Within DFT-PBEsol, InGa3P2As2 [P3m1] (at 2 GPa) (remark: without LO-TO splitting) is found to have a top zone-centre optical mode of 374 cm-1.

Experimentally, Sn3O4 (monoclinic, P21/c) has a highest zone-centre phonon of 700 cm⁻¹ (film, 295 K, Raman). monoclinic tritin tetraoxide (Sn3O4) [P2_1/c] was studied in rVV10 (remark: without LO-TO splitting), where its top zone-centre optical mode equals 654 cm-1.

Within DFT (r2SCAN), MgZn3S2Se2 [R3m] (remark: without LO-TO splitting) is found to have a top zone-centre optical mode of 381 cm-1.

tetragonal Co2 Nb1 Ru1 [P4/mmm] ([001]–[110] shear strain: +4.5%) was studied in PET-MAD-S 1.6 (machine-learned potential) (remark: without LO-TO splitting), where its top zone-centre optical mode equals 265 cm-1.

CoCuPd8 [Cmmm] (at 3 GPa) was studied in SevenNet-0 (machine-learned potential) (remark: without LO-TO splitting), where its top zone-centre optical mode equals 224 cm-1.

Within DFT (LDA), cubic F3 Tl1 Zn1 [Pm-3m] (remark: without LO-TO splitting) is found to have a top zone-centre optical mode of 414 cm-1.

Within HISS, orthorhombic Ca2 Pb1 Sb2 [Immm] (remark: without LO-TO splitting) is found to have a top zone-centre optical mode of 188 cm-1.

Zn3Se2Te [Pmm2] was studied in PET-OMat-S (machine-learned potential) (remark: without LO-TO splitting), where its top zone-centre optical mode equals 216 cm-1.

Within N12, tetragonal Al2 Ru1 [I4/mmm] (remark: without LO-TO splitting) is found to have a top zone-centre optical mode of 448 cm-1.

tetragonal germanium disulphide (GeS2) [I4_1/amd] was studied in DFT (r2SCAN) (remark: without LO-TO splitting), where its top zone-centre optical mode equals 438 cm-1.

Within hybrid DFT (HSE06), hexagonal Ga1 Sr1 Zn1 [P6_3/mmc] (remark: doubtful: it relaxed to a cell whose proportions differ from the given one's by over 8%; without LO-TO splitting) is found to have a top zone-centre optical mode of 164 cm-1.

Ti2CuPd5 [I4/mmm] (-1.2% biaxial strain in the (001) plane) was studied in DFT (r2SCAN) (remark: without LO-TO splitting), where its top zone-centre optical mode equals 252 cm-1.